When Sr2GeO4 (space group I4/mmm) (+1% biaxial strain in the (001) plane) is calculated with PET-MAD-S 1.6 (machine-learned potential), the volume is 13 Å3/atom.

We ran DFT-r2SCAN on Cs2KMoF6 (space group Fm-3m) (remark: without LO-TO splitting) and found that its highest optical phonon frequency at Γ is 528 1/cm.

We ran BEEF-vdW on K2CaSnS4 (potassium calcium tin sulfide) (space group No. 10) and found that its CBM effective mass is 0.26 m0.

When α-Li2O ((110)-plane biaxial strain: -4.5%) is calculated with DD-r2SCANH, the calculated band gap Eg is 8.6 eV. In experiments on unstrained Li2O (Fm-3m), the band gap is 8.0 eV (single crystal).

When PbCdSn2Sb4 (lead cadmium tin antimonide) (space group No. 82) is calculated with DFT-PBEsol, the min. optical phonon freq. at Γ (imag. as negative) is 16.43 1/cm.

When InGaAl2P4 (indium gallium aluminum phosphide) (space group No. 160) is calculated with DFT-PBEsol (remark: without LO-TO splitting), the highest optical phonon frequency at Γ is 441 1/cm.

When SrInClBr2 (space group No. 11) ((001)-plane biaxial strain: -2.4%) is calculated with DFT-PBEsol (remark: without LO-TO splitting), the highest optical phonon frequency at Γ is 194 1/cm.

When Tl2HSCl (space group No. 99) is calculated with DFT-PBEsol, the volume is 23 Å3/atom.

We ran DFT-r2SCAN on intermetallic Sr3MgIn2 (space group No. 123) and found that its unit cell dimension a is 4.069 Å, its unit-cell parameter c is 12.52 Å, its calculated density is 4.140 g/cm3 and its mean distance to the closest neighbouring atom is 3.519 Å.

We ran v2-sregTM on intermetallic Fe5Co (space group No. 65) and found that its average DOS within approximately ±0.2 eV of the Fermi level is 0.540 states/eV per atom, its spin polarisation of the electronic states near the Fermi level is 8.65 % and its maximum atom-resolved spin moment is 2.576 μB.

When Rh3P3I5Br (space group P31m) is calculated with r2SCAN+D3(BJ), the E_f is -0.5 eV/atom.

When Ca2AgAs (calcium silver arsenide) (space group No. 225) is calculated with DFT-PBEsol, the polycrystalline longitudinal elastic wave velocity vl is 4.410 km/s, the polycrystalline transverse sound velocity is 2.551 km/s and the Debye temperature from elastic wave velocities is 295.8 K.

We ran DFT-r2SCAN on Ca2VAsO7 (space group Cm) and found that its min. optical phonon freq. at Γ (imag. as negative) is 109.8 1/cm, its ⟨ε∞⟩ is 3.159 and its orientationally averaged refractive index in the long-wavelength limit is 1.778.

We ran PET-OMAD-S (machine-learned potential) on MgAg2SiS4 (space group No. 31) and found that its volume is 21 Å3/atom.

When PtPdSn4 (space group P4/mmm) is calculated with DFT-HSE06, the calculated band gap Eg is 0.0 eV.

We ran DFT-r2SCAN on alpha-SnS (space group Pnma) (at 1 GPa) and found that its min. optical phonon freq. at Γ (imag. as negative) is 42.03 1/cm, its average κL at 300 K is 2.667 W/(m·K) and its κl,avg (300 K, no isotope scattering) is 2.738 W/(m·K). In the lab, SnS (Pnma) at ambient pressure shows a thermal conductivity of 2.42 W/(m K) (single crystal, 300 K, light flash and DSC).